DFT-LDA gives rhombohedral PbCdSTe (R3m, #160) a hole effective mass (harmonic mean over directions) of 0.434 mₑ, a shear modulus (VRH average) of 10.54 GPa, an E_VRH of 28.40 GPa, a C11 of 68.92 GPa and a C12 of 51.71 GPa.
r2SCAN+SOC predicts that V3PdAu (Fmm2) has a density of states within about 0.4 eV of the Fermi energy of 0.814 states/eV per atom.
DFT (PBEsol) gives tetragonal Cu3Al3SiSe8 (P-4, #81) a C13 of 50.19 GPa, a C33 of 83.24 GPa, a C44 of 40.43 GPa, a ν (Hill average) of 0.295, a longitudinal wave velocity of the polycrystalline aggregate of 4.524 km s⁻¹ and a v_t (polycrystal) of 2.439 km s⁻¹.
r2SCAN meta-GGA gives D019 MoCo3 (P63/mmc) an average volume per atom of 11 Å³ per atom. Measurements on it find a volume of 11.69 Å³/atom (diffraction).
PET-OMat-S (machine-learned potential) gives tetragonal HfZnBi (I4/mmm, #139) an average volume per atom of 23 Å³ per atom.
DFT (PBEsol) predicts that MgTiIrPt (I-4m2) has a softest optical mode frequency at q = 0 (negative if unstable) of 122.1 1/cm, a phonon-limited in-plane resistivity ρ_ab at 300 K of 73.03 μΩ cm, a ρ_c (phonon-limited, 300 K) of 3.795 μΩ cm, a λ_ep of 0.169 and an electronic mean free path ℓ at 300 K of 15.45 nm.
PET-OMat-S (machine-learned potential) predicts that Hf3ZrTa4N4 (I4mm) has a shear modulus (VRH average) of 103.5 GPa, an E_VRH of 267.0 GPa, a frequency of the highest optical mode at Γ in the computed cell of 559.0 1/cm, a mixing enthalpy with respect to P4/nmm ZrTaN and P4/nmm HfTaN of 1.012 meV atom⁻¹, a ν (Hill average) of 0.290 and a longitudinal wave velocity of the polycrystalline aggregate of 5.065 km s⁻¹.
DFT (PBEsol) predicts that trigonal TlGa3Al2P6 (P3m1, #156) has an average volume per atom of 21 Å³ per atom.